DFT results

Formula & Space group & Case & Theory & Remark & Result & measured \\
\hline
lead zirconate & P4mm & on the lattice of PbSnO3 & r2SCAN & doubtful & hole effective mass (harmonic mean over directions) 0.547 m₀ & - \\
IGZO & R3m & +3% biaxial strain in the (11-20) plane, other dimensions held & r2SCAN+D4 & - & hole effective mass (harmonic mean over directions) 1.169 m₀ & - \\
CsKIn$_2$F$_6$ & R3 & +0.8% biaxial strain in the (10-10) plane & r2SCAN & doubtful & hole effective mass (harmonic mean over directions) 1.846 m₀ & - \\
t-hafnium oxide & - & - & rev-vdW-DF2 & doubtful & hole effective mass (harmonic mean over directions) 1.193 m₀ & - \\
2H-tungsten disulfide & P6$_3$/mmc & - & rev-vdW-DF2 & - & hole effective mass (harmonic mean over directions) 0.711 m₀ & WS2 (single layer, P63/mmc): hole mass 0.39 m_e (monolayer, film, 300 K, parabolic fit of ARPES bands) \\
tetragonal strontium hafnate & - & at 3 GPa & PBEsol & doubtful & hole effective mass (harmonic mean over directions) 2.442 m₀ & - \\
ThZrTiO$_6$ & Cm & +1.6% uniaxial strain along [100], other dimensions held & r2SCAN+rVV10 & doubtful & hole effective mass (harmonic mean over directions) 1.558 m₀ & - \\
Sn$_2$ZrSSe$_5$ & P3m1 & - & rVV10 & doubtful & hole effective mass (harmonic mean over directions) 0.575 m₀ & - \\
Na$_3$TeF & Pm$\bar{3}$m & +1.5% biaxial strain in the (001) plane, other dimensions held & LDA & - & hole effective mass (harmonic mean over directions) 0.733 m₀; strain energy per atom 2.461 meV per atom; average in-plane stress (σ$_{xx}$ + σ$_{yy}$)/2 (tensile > 0) 1.308 GPa & - \\
Cd$_5$S$_4$Se & R3m & -1% biaxial strain in the (0001) plane & PBEsol & - & hole effective mass (harmonic mean over directions) 0.293 m₀; strain energy per atom 1.814 meV per atom; average in-plane stress (σ$_{xx}$ + σ$_{yy}$)/2 (tensile > 0) -0.974 GPa & - \\
C16H12O2S9 & P-1 & - & r2SCAN+D3(BJ) & - & hole effective mass (harmonic mean over directions) 3.693 m₀ & - \\
H3GaNF3 & Aem2 & +0.75% biaxial strain in the (010) plane & PBEsol & doubtful & hole effective mass (harmonic mean over directions) 4.357 m₀ & - \\
MoMnBr$_5$ & C2/c & - & r2SCAN & doubtful & hole effective mass (harmonic mean over directions) 2.001 m₀ & - \\
Ge2H6O2S & Cmcm & - & r2SCAN+D3(BJ) & - & hole effective mass (harmonic mean over directions) 1.442 m₀ & - \\
CuAu-ordered InGaP$_2$ & - & - & mBJ & - & hole effective mass (harmonic mean over directions) 0.282 m₀ & - \\
Ba$_3$Mg$_2$Cu$_2$Sb$_4$ & P$\bar{3}$m1 & - & vdW-DF3-opt2 & doubtful: the gap is so narrow that the bands may be inverted & hole effective mass (harmonic mean over directions) 0.116 m₀ & - \\